DFT results

## omeiite (OsAs2) (space group Pnnm)
RPBE results
cell parameter a: 5.497 Å
length of lattice vector b: 6.281 Å
lattice constant c: 3.069 Å
experiment: a = 5.406, b = 6.175, c = 2.994 Å (298 K, diffraction, on the paper's own axes)

## dilithium tetraborate (Li2B4O7) (space group I41cd)
r2SCAN0 results
cell parameter a: 9.395 Å
lattice constant c: 10.413 Å
experiment: a = 9.47, c = 10.279 Å (diomignite)

## 1T-nickel ditelluride (space group P-3m1)
HSE06+D3 results
remark: D3 may have made this false
cell parameter a: 3.805 Å
lattice constant c: 5.047 Å
experiment: a = 3.869, c = 5.308 Å (melonite, cadmium iodide type)

## orthorhombic diruthenium trisilicide
r2SCAN+rVV10 results
cell parameter a: 11.060 Å
length of lattice vector b: 8.935 Å
lattice constant c: 5.526 Å
experiment: a = 10.991, b = 8.905, c = 5.495 Å (diffraction, on the paper's own axes)

## Tb3Fe5O12 (space group Ia-3d)
HSE06 hybrid DFT results
cell parameter a: 12.396 Å
experiment: a = 12.45 Å (garnet)

## Y3Sc2Al3O12 (space group Ia-3d)
vdW-DF2 results
cell parameter a: 12.578 Å
experiment: a = 12.324 Å

## ytterbium vanadate (YbVO4) (space group I41/amd)
r2SCAN0 results
cell parameter a: 7.009 Å
lattice constant c: 6.206 Å
experiment: a = 7.043, c = 6.247 Å (powder)

## LiMgVO4 (space group Cmcm)
r2SCANh results
cell parameter a: 5.610 Å
length of lattice vector b: 8.546 Å
lattice constant c: 6.199 Å
experiment: a = 5.628, b = 8.612, c = 6.238 Å (293 K, diffraction, on the paper's own axes)

## type-I clathrate Ba4Au3Ge20
BEEF-vdW results
cell parameter a: 11.058 Å
experiment: a = 10.797 Å (clathrate type I, 298 K)

## Hf3Si2 (space group P4/mbm)
vdW-DF2 results
cell parameter a: 7.120 Å
lattice constant c: 3.742 Å
experiment: a = 6.988, c = 3.675 Å (X-ray diffraction)

## spinel iron thiochromite (space group Fd-3m)
r2SCAN0 results
cell parameter a: 10.057 Å
experiment: a = 9.989 Å (spinel)

## Y-124 (Ba2YCu4O8) (space group Cmmm)
r2SCAN0 results
cell parameter a: 3.837 Å
length of lattice vector b: 27.291 Å
lattice constant c: 3.847 Å
experiment: a = 3.869 Å (powder XRD, on the paper's own axes)

## BaLa2In2S7 (space group Pbam)
r2SCAN meta-GGA results
cell parameter a: 11.678 Å
length of lattice vector b: 12.505 Å
lattice constant c: 4.090 Å

## Sc5Sn3 (space group P63/mcm)
LAK results
cell parameter a: 8.514 Å
lattice constant c: 6.137 Å
experiment: a = 8.35, c = 6.055 Å (diffraction)

## AlB2-type thorium disilicide
r2SCAN0 results
cell parameter a: 4.104 Å
lattice constant c: 4.165 Å
experiment: a = 4.136, c = 4.126 Å (AlB2 type, high-temperature phase)

## alpha-Sr3(PO4)2 (space group R-3m)
revPBE+D3 results
cell parameter a: 5.412 Å
lattice constant c: 19.849 Å
experiment: a = 5.389, c = 19.79 Å (rhombohedral, hexagonal axes)